Simulation summary

DFT (PBEsol) run on RbKZnSn (space group P21/m) finished: volume = 36.1 Å³ per atom
DFT (r2SCAN) run on Hf2SiN (space group P63/mmc) (remark: without LO-TO splitting) finished: top optical phonon = 522 cm⁻¹
hybrid DFT (HSE06) run on Rb2ZrCl2I4 (space group C2/m), +1.5% biaxial (001) strain at constant perpendicular cell length finished: mean distance to the nearest neighbour = 2.889 Å, shortest distance from Zr to its first shell of neighbours = 2.437 Å, longest distance from Zr to its first shell of neighbours = 2.437 Å
r²SCAN+rVV10 run on 2H-WSe2 finished: volume = 20.7 Å³ per atom [experiment: volume = 20.15 Å³/atom (diffraction)]